First-principles data

## ZrTaC2 (#166)
DFT-LDA results
remark: doubtful: it includes the strain energy of another functional's geometry
heat of formation: -0.91 eV atom⁻¹

## GeSi2N4 (#11), C_N defect (site 2 of 4), 1 in 16
PBE0@PBE results
computed gap between the highest occupied and lowest unoccupied levels: 2.785 eV
total spin moment ms of the cell: 1 μ_B
max. atomic spin moment ms: 0.232 μ_B

## alpha-quartz SiO2 (P3221), (0001) surface, 7.3 Å film
PBE0@PBE results
computed Eg (direct): 6.352 eV
measured: bulk SiO2 (P42/mnm): optical gap 8.75 eV (single crystal, 290 K, optical absorption threshold)

## Zr4C3N (Pm-3m), neutral N-on-C antisite, 32-atom cell
DFT (PBEsol) results
DOS within ~0.4 eV of EF: 0.218 states/eV per atom

## hcp cesium, (0001) surface, 17.6 Å film
r²SCAN+D3(BJ) results
DOS within ~0.2 eV of EF: 1.195 states/eV per atom

## L12 NiPt3 (Pm-3m), neutral Ni-on-Pt antisite, 32-atom cell, Pt-rich
DFT (PBEsol) results
remark: doubtful
ΔEf: 0.39 eV

## HfZrN (#31)
DFT (r2SCAN) results
DOS within ~0.4 eV of EF: 0.414 states/eV per atom

## cubic aluminium phosphide, (110) surface, 9.7 Å film
DFT (PBEsol) results
E_vac − E_CBM: 4.76 eV

## Zn2CdHg3S3Te3 (#8)
PET-OMat-S (machine-learned potential) results
aggregate shear-wave velocity VS: 1.660 km s⁻¹
θD from the mean sound velocity: 179.7 K

## niobium subcarbide (#164)
DFT (PBEsol) results
DOS within ~0.2 eV of EF: 0.472 states/eV per atom

## Au2Ag (Immm), (010) surface, 6.1 Å film
DFT-LDA results
remark: doubtful: it includes the strain energy of another functional's geometry
surface energy per unit area: 1.37 J m-2

## B2AlP2As (P3m1), (11-20) surface, 7.0 Å film
DFT (PBE) results
VBM depth below vacuum: 5.39 eV

## HfZrO4 (P21), (001) surface, 10.6 Å film
DFT (PBE) results
E_vac − E_CBM: 1.63 eV

## SnWO4 (I41md)
DFT-LDA results
DOS within ~0.4 eV of EF: 0.494 states/eV per atom

## CdHgTe2 (#156), (11-20) surface, 4.6 Å film
PBE+D3 results
computed E_gap: 1.94 eV

## MgZnO2 (#156), V_O^0 defect (next to 4 Mg), 32-atom cell
DFT (PBEsol) results
average outward relaxation of the first-neighbor shell around the defect: 0.014 Å
largest displacement of a host atom: 0.037 Å

## AuGa (Pnma)
DFT (PBEsol) results
V/N: 17.5 Å³ per atom
measured: volume 17.14 Å³/atom (diffraction)

## InAlAsSb (Pm)
DFT (r2SCAN) results
computed E_gap: 0.44 eV

## Ti2PdZn (#123), under +2% of biaxial strain in the (001) plane
DFT (PBE) results
DOS within ~0.4 eV of EF: 1.124 states/eV per atom

## cadmium telluride, thin (110)-oriented layer, about 14 Å thick, with Se for the outermost Te
MS2 results
E_vac − E_CBM: 4.18 eV

## TiRuO4 (P-421m), (100) surface, 7.0 Å film
DFT (PBE) results
electron work function: 6.33 eV

## Y4SeSTe4 (#44), Bi_Te defect (site 1 of 2), 1 in 12
DFT (PBE) results
remark: doubtful: it includes the strain energy of another functional's geometry
energy of substitution: 2.21 eV

## Ni2B (I4/mcm)
DFT (PBEsol) results
DOS within ~0.4 eV of EF: 0.650 states/eV per atom

## Heusler Ni2MnSn (Fm-3m), Sb substituting for Sn, 25% Sb
DFT (r2SCAN) results
DOS within ~0.4 eV of EF: 0.546 states/eV per atom
spin polarization near EF: -29.67 %
total spin moment ms of the cell: 17.87 μ_B
max. atomic spin moment ms: 3.921 μ_B